{"compound": "AlGaSc", "space_group": "P-6m2, no. 187", "system": "Zn_Ga defect, sublattice concentration 1/12", "method": "PET-OMAD-S (machine-learned potential)", "substitutional energy [eV]": 0.2}
{"compound": "LuCsTe2", "space_group": "R-3m, no. 166", "system": "V_Cs (q = 0) defect, 28-atom host supercell", "method": "r²SCAN", "average outward displacement of the defect's nearest neighbors [Å]": -0.009, "maximum atomic displacement in the host lattice [Å]": 0.150}
{"compound": "InRu4Sc5", "space_group": "P4/mmm, no. 123", "system": "(101) face, 12.6 Å slab", "method": "r2SCAN+rVV10", "surface energy σ [J/m2]": 2.3}
{"compound": "Pd3Cu3Au2", "space_group": "Cmmm", "method": "PBEsol", "volume [Å3/atom]": 14}
{"compound": "AlTi4SiC2", "space_group": "P-6m2, no. 187", "system": "(11-20) face, 7.6 Å slab", "method": "HSE12", "density of electronic states g(E) within roughly 0.2 eV on either side of the Fermi level [states/eV per atom]": 0.306}
{"compound": "Mo3V4", "space_group": "R-3m, no. 166", "method": "r²SCAN", "density of electronic states g(E) within roughly 0.2 eV on either side of the Fermi level [states/eV per atom]": 0.868}
{"compound": "SnPbO3", "space_group": "R-3c, no. 167", "system": "(11-20) face, 8.7 Å slab", "method": "HISS", "electron affinity χ [eV]": 3.5}
{"compound": "SnSe2", "space_group": "R-3m, no. 166", "system": "2D sheet, 2-layer stack", "method": "LDA", "calculated minimum direct band gap [eV]": 0.868, "lab value": "bulk SnSe2 (P-3m1): smallest direct gap 1.62 eV (optical measurement)"}
{"compound": "Y2IrGa3", "space_group": "P63/mmc", "system": "(10-10) surface, 9.4 Å film", "method": "r²SCAN", "average nearest-neighbor distance [Å]": 2.762, "distance between the top and bottom atomic planes of the slab [Å]": 8.155, "separation of the closest pair of atoms [Å]": 2.609}
{"compound": "Ta4Mo3", "space_group": "R-3m", "method": "r²SCAN", "a-axis lattice constant [Å]": 4.555, "unit cell dimension c [Å]": 19.73}
{"compound": "low-pressure Mg3BN3", "system": "Y_Mg defect (3-fold site), sublattice concentration 1/24", "method": "PBEsol", "calculated width of the largest electronic gap close to EF [eV]": 0.899, "calculated HOMO-LUMO energy gap ΔEHL [eV]": 0.000}
{"compound": "Hf4C3", "space_group": "R-3m, no. 166", "system": "(11-20) face, 6.5 Å slab", "method": "LDA", "electron work function [eV]": 3.0}
{"compound": "Al3Ga2InSb6", "space_group": "Cm, no. 8", "method": "r²SCAN", "a-axis lattice constant [Å]": 14.57, "unit-cell edge length b [Å]": 4.400, "unit cell dimension c [Å]": 12.46}
{"compound": "TaW2SnS8", "space_group": "Cm", "system": "sheet, 1 layer", "method": "mBEEF", "remark": "doubtful: it includes the strain energy of another functional's geometry", "E_form [eV atom⁻¹]": -0.6}
{"compound": "UNI", "space_group": "P4/nmm, no. 129", "system": "2D sheet, 1 layer thick", "method": "rVV10+SOC", "total magnetic moment per atom [Bohr magnetons per atom]": 0.6}
{"compound": "Al6CuRh5", "space_group": "Immm, no. 71", "system": "(001) face, 19.1 Å slab", "method": "vdW-DF3-opt1", "density of electronic states g(E) within roughly 0.2 eV on either side of the Fermi level [states/eV per atom]": 0.360}
{"compound": "Sn2GaPtBa", "space_group": "I4mm, no. 107", "method": "r²SCAN", "a-axis lattice constant [Å]": 4.791, "unit cell dimension c [Å]": 11.00}
{"compound": "Al4InP2As3", "space_group": "Imm2, no. 44", "system": "(100) face, 8.0 Å slab", "method": "PBEsol+D3(BJ)", "remark": "doubtful: it includes the strain energy of another functional's geometry", "surface energy σ [J/m2]": 1.0}
{"compound": "GaCr8Ta3", "space_group": "P3m1, no. 156", "system": "V_Ta (q = 0) defect (next to 12 Cr, 3 Ga and 1 Ta), 36 atoms per supercell, pure elements as reference", "method": "r2SCAN-L", "remark": "doubtful: it includes the strain energy of another functional's geometry", "formation enthalpy [eV]": 4.8}
{"compound": "IrPt", "system": "(001) film, about 8 Å thick, with Ni for the outermost Ir", "method": "LDA", "electron work function [eV]": 5.2}
{"compound": "Cu10Ni3Co", "space_group": "C2, no. 5", "method": "PBEsol", "average distance d_avg from Co to the 12 nearest atoms [Å]": 2.495, "average distance d_avg from Ni to the 12 nearest atoms [Å]": 2.493}
{"compound": "VNb2TaN4", "space_group": "Pmm2, no. 25", "system": "Ti_Ta defect, sublattice concentration 1/4", "method": "r²SCAN", "a-axis lattice constant [Å]": 2.906, "unit-cell edge length b [Å]": 5.623, "unit cell dimension c [Å]": 5.017, "average distance from the impurity site to the 6 nearest atoms [Å]": 2.168, "per-atom volume change ΔV/V0 [%]": -0.721}
{"compound": "KLaSiS4", "space_group": "P21", "system": "Sr substituting for K, 1 in 4", "method": "r2SCAN+rVV10", "remark": "doubtful", "net spin magnetisation per cell [μB]": 0.259, "largest local magnetic moment (spin contribution) [μB]": 0.026}
{"compound": "Mg2SeS", "space_group": "P4/mmm, no. 123", "method": "r²SCAN", "remark": "doubtful: it includes the strain energy of another functional's geometry", "energy relative to the composition-weighted average of MgSe and MgS in their Fm-3m forms [meV per atom]": 21.74}
{"compound": "MgYSn2", "space_group": "P4/mmm", "method": "optB86b-vdW", "density of electronic states g(E) within roughly 0.4 eV on either side of the Fermi level [states/eV per atom]": 0.500}
{"compound": "Mn2CoAl", "space_group": "P4mm", "method": "PBEsol", "remark": "doubtful", "bulk modulus K [GPa]": 192}
{"compound": "CuCo2NbTi", "space_group": "Pmc21, no. 26", "method": "vdW-DF2", "remark": "doubtful: it includes the strain energy of another functional's geometry", "energy relative to the composition-weighted average of Ti2Co2Cu and Nb2Co2Cu in their P4/mbm forms [meV per atom]": 4.833}
{"compound": "AlSc4YN6", "space_group": "C2/m, no. 12", "method": "r²SCAN", "separation of the closest pair of atoms [Å]": 2.165}
{"compound": "Li2TeF6", "space_group": "P312", "method": "r²SCAN", "electron effective mass [m_0]": 1.54}
{"compound": "GaAuNi2", "system": "film with its surfaces parallel to the (100) planes, ~9 Å thick, indexed on the ordered crystal's axes, outermost Ni replaced by Pt", "method": "PBEsol", "average nearest-neighbor distance [Å]": 2.483, "vertical distance between the top and bottom atoms [Å]": 8.511, "nearest-neighbour distance from a substitution site to the rest of the slab [Å]": 2.457}
{"compound": "HfTaPd6", "space_group": "P63/mmc", "system": "neutral C interstitial, 32-atom cell, from the pure elements", "method": "r²SCAN", "formation enthalpy [eV]": 2.0}
{"compound": "Ni4Ta5P4", "space_group": "P-1, no. 2", "system": "V_P (q = 0) defect, 26 atoms per supercell, pure elements as reference", "method": "HSE06", "remark": "doubtful: it includes the strain energy of another functional's geometry", "formation enthalpy [eV]": 4.4}